Computed values

hexagonal tantalum nitride [P6₃mc] / PBEsol / theoretical density 12.64 g/cm^3 / average nearest-neighbor distance 1.968 Å / lattice parameter a 3.124 Å / c lattice constant 6.061 Å / average Ta-site bond length (4 nearest neighbors) 2.062 Å; vs experiment: TaN (hexagonal, P-62m): density = 14.1 g/cm³ (directly measured, not X-ray density)
orthorhombic W₂ZrHfO₈ [C222] / PBEsol / theoretical density 8.484 g/cm^3 / average nearest-neighbor distance 2.004 Å / lattice parameter a 5.670 Å / b lattice parameter 9.304 Å / c lattice constant 5.679 Å / average W-site bond length (6 nearest neighbors) 2.026 Å
cubic NiFe₃Si [P2₁3], +2.4% biaxial strain in the (001) plane / PBEsol / theoretical density 7.564 g/cm^3 / average nearest-neighbor distance 2.366 Å / d_min(Fe–first shell) 2.410 Å / d_max from Fe to its first coordination shell 2.651 Å / ε_⊥ (normal to the (001) plane) -2.085 %
rhombohedral TlLuSeTe [R3m] / PBE / theoretical density 7.760 g/cm^3 / average nearest-neighbor distance 3.040 Å / lattice parameter a 4.249 Å / c lattice constant 24.06 Å / average Lu-site bond length (6 nearest neighbors) 2.950 Å
Hf4TiN5 [I4/mmm] / PBEsol / theoretical density 12.56 g/cm^3 / average nearest-neighbor distance 2.187 Å / lattice parameter a 3.142 Å / c lattice constant 22.27 Å / average Ti-site bond length (6 nearest neighbors) 2.211 Å
tetragonal Pb₂BaSrS₆ [I4̄2m] / PBEsol / theoretical density 4.945 g/cm^3 / average nearest-neighbor distance 2.602 Å / lattice parameter a 6.929 Å / c lattice constant 11.63 Å / average Ba-site bond length (4 nearest neighbors) 3.178 Å
Y3Au4 [R-3] / r2SCAN / theoretical density 11.20 g/cm^3 / average nearest-neighbor distance 2.900 Å / lattice parameter a 13.42 Å / c lattice constant 6.018 Å / average Y-site bond length (10 nearest neighbors) 3.127 Å; vs experiment: a = 13.366, c = 5.964 Å (296 K, X-ray diffraction)
hexagonal Mn₂SrBaO₆ [P6̄m2], spins alternating (0001) planes / r2SCAN / theoretical density 5.447 g/cm^3 / average nearest-neighbor distance 2.064 Å
Ti3AlN4 [Pm-3m] / PBEsol / theoretical density 5.148 g/cm^3 / average nearest-neighbor distance 2.091 Å / lattice parameter a 4.181 Å / average Ti-site bond length (6 nearest neighbors) 2.091 Å
trigonal Ge₂Ga₂Te₅ [P3̄m1] / PBEsol / theoretical density 6.554 g/cm^3 / average nearest-neighbor distance 2.806 Å / lattice parameter a 4.066 Å / c lattice constant 16.33 Å / average Ga-site bond length (6 nearest neighbors) 2.877 Å
Mn3ZnN [Pm-3m], -1% biaxial strain in the (001) plane / PBEsol / theoretical density 7.953 g/cm^3 / average nearest-neighbor distance 2.003 Å / d_min(Zn–first shell) 2.609 Å / d_max from Zn to its first coordination shell 2.629 Å / ε_⊥ (normal to the (001) plane) 0.510 %
CdMgO2 [P3m1] / PBE / theoretical density 4.816 g/cm^3 / average nearest-neighbor distance 2.046 Å / lattice parameter a 3.438 Å / c lattice constant 5.683 Å / average O-site bond length (4 nearest neighbors) 2.120 Å
zinc-blende InAs [F-43m] / PBEsol / theoretical density 5.587 g/cm^3 / average nearest-neighbor distance 2.636 Å / lattice parameter a 6.087 Å / shortest distance between indium and a neighbouring atom 2.636 Å; vs experiment: density = 5.67 g/cm³ (cubic, 298 K), a = 6.058 Å (cubic)
monoclinic FePt [C2/m] / PBEsol / theoretical density 15.50 g/cm^3 / average nearest-neighbor distance 2.585 Å / lattice parameter a 8.869 Å / b lattice parameter 2.707 Å / c lattice constant 4.594 Å / cell angle beta (conventional cell) 102.8 °; vs experiment: FePt (tetraferroplatinum, P4/mmm): density = 15.07 g/cm³
rhombohedral In₇P₃Sb₄ [R3m] / PBEsol / theoretical density 5.380 g/cm^3 / average nearest-neighbor distance 2.655 Å / lattice parameter a 4.414 Å / c lattice constant 75.94 Å / average In-site bond length (4 nearest neighbors) 2.710 Å
face-centered cubic niobium / PBE / theoretical density 8.271 g/cm^3 / average nearest-neighbor distance 2.977 Å / lattice parameter a 4.210 Å / shortest distance between niobium and a neighbouring atom 2.977 Å; vs experiment: Nb (bc cubic, Im-3m): density = 8.57 g/cm³ (293 K)
trigonal MoWS₄ [P3̄m1] / rev-vdW-DF2 / theoretical density 6.303 g/cm^3 / average nearest-neighbor distance 2.413 Å / lattice parameter a 3.168 Å / c lattice constant 24.73 Å / average S-site bond length (3 nearest neighbors) 2.413 Å
cubic spinel germanium nitride, -0.75% biaxial strain in the (001) plane / PBEsol / theoretical density 6.581 g/cm^3 / average nearest-neighbor distance 1.917 Å / d_min(N–first shell) 1.891 Å / d_max from N to its first coordination shell 2.000 Å / ε_⊥ (normal to the (001) plane) 0.648 %; vs experiment: unstrained Ge3N4 (γ, spinel, Fd-3m): density = 6.57 g/cm³
tetragonal HgAg₂O₂ [I4/mmm] / PBE / theoretical density 8.967 g/cm^3 / average nearest-neighbor distance 2.213 Å / lattice parameter a 3.356 Å / c lattice constant 14.74 Å / average Ag-site bond length (5 nearest neighbors) 2.487 Å
monoclinic Cd₃S₃O₁₀ [P2₁] / PBEsol / theoretical density 4.606 g/cm^3 / average nearest-neighbor distance 1.658 Å / lattice parameter a 8.149 Å / b lattice parameter 5.191 Å / c lattice constant 10.70 Å / cell angle beta (conventional cell) 109.1 °
Al2B3N4P [Cm] / PBEsol / theoretical density 3.294 g/cm^3 / average nearest-neighbor distance 1.668 Å / lattice parameter a 9.215 Å / b lattice parameter 2.898 Å / c lattice constant 7.235 Å / cell angle beta (conventional cell) 115.2 °
cubic Mn₄CuMgO₈ [F4̄3m] / PBEsol / theoretical density 5.340 g/cm^3 / average nearest-neighbor distance 1.936 Å / lattice parameter a 8.152 Å / average Mg-site bond length (4 nearest neighbors) 1.946 Å
rhombohedral magnesium metastannate [R3̄], R-3 order with 38% unlike pairs / PBEsol / theoretical density 5.601 g/cm^3 / average nearest-neighbor distance 2.019 Å / lattice parameter a 5.281 Å / c lattice constant 28.14 Å
M'-type dysprosium tantalate / PBE / theoretical density 8.889 g/cm^3 / average nearest-neighbor distance 1.991 Å / lattice parameter a 5.163 Å / b lattice parameter 5.556 Å / c lattice constant 5.341 Å / cell angle beta (conventional cell) 96.44 °; vs experiment: a = 5.129 Å (300 K, synchrotron powder XRD, on the paper's own axes)
monoclinic GaAl₂P₂As [Cm] / PBE / theoretical density 3.317 g/cm^3 / average nearest-neighbor distance 2.400 Å / lattice parameter a 14.64 Å / b lattice parameter 3.938 Å / c lattice constant 9.406 Å / cell angle beta (conventional cell) 105.8 °
ZnTaO3 [Pm-3m] / PBE / theoretical density 7.680 g/cm^3 / average nearest-neighbor distance 2.162 Å / lattice parameter a 3.992 Å / average Zn-site bond length (12 nearest neighbors) 2.823 Å
Na6MnCl8 [Fm-3m], +1.5% uniaxial strain along [110] / PBEsol / theoretical density 2.269 g/cm^3 / average nearest-neighbor distance 2.664 Å / d_min(Mn–first shell) 2.524 Å / d_max from Mn to its first coordination shell 2.528 Å / avg. transverse strain ε_T -0.400 %
trigonal CuSb₂GaSe₅ [P3m1] / PBE+D3(BJ) / theoretical density 6.362 g/cm^3 / average nearest-neighbor distance 2.696 Å / lattice parameter a 3.896 Å / c lattice constant 15.32 Å / avg. 1NN shell distance (Se site) 2.760 Å
rhombohedral Nb₂LiKO₆ [R3] / PBE / theoretical density 4.169 g/cm^3 / average nearest-neighbor distance 1.984 Å / lattice parameter a 5.643 Å / c lattice constant 14.21 Å / average K-site bond length (6 nearest neighbors) 2.770 Å
rock-salt LaTe [Fm-3m] / PBE / theoretical density 6.494 g/cm^3 / average nearest-neighbor distance 3.242 Å / lattice parameter a 6.484 Å / average La-site bond length (6 nearest neighbors) 3.242 Å; vs experiment: density = 6.68 g/cm³ (cubic, theoretical density), a = 6.435 Å
hexagonal bismuth trifluoride [P6₃/mmc] / PBEsol / theoretical density 8.636 g/cm^3 / lattice parameter a 4.067 Å / c lattice constant 7.142 Å; vs experiment: BiF3 (phase not stated): density = 8.25 g/cm³ (293 K)
rhombohedral TiMg [R3̄m] / r2SCAN / theoretical density 3.148 g/cm^3 / average nearest-neighbor distance 2.916 Å / lattice parameter a 2.916 Å / c lattice constant 15.51 Å / average Ti-site bond length (12 nearest neighbors) 3.000 Å